DFT results

With LDA, we obtain for wurtzite BP in P6_3mc a calculated minimum vertical band gap of 2.780 eV. In the lab, BP (F-43m) shows a smallest direct gap of 4.25 eV (film, photo- and electroreflectance).
With PET-MAD-S 1.6 (machine-learned potential), we obtain for VW2MoSi8 in P2/m (+1% biaxial strain in the (010) plane) a strain energy of 3.945 meV/atom and an average in-plane stress (tensile positive) of 4.754 GPa.
With PBEsol, we obtain for Al2WHfN4 in P3m1 a density of 10.01 g/cm3, a mean NN distance of 2.083 Å, a length of lattice vector a of 2.886 Å, a c-axis lattice parameter of 21.72 Å and a ⟨d⟩ from the Al site to its 6 NNs of 2.073 Å.
With SevenNet-0 (machine-learned potential), we obtain for L21 Ni2MnGa (+1.5% [111] uniaxial strain) a cell volume per atom of 12 Å^3/atom.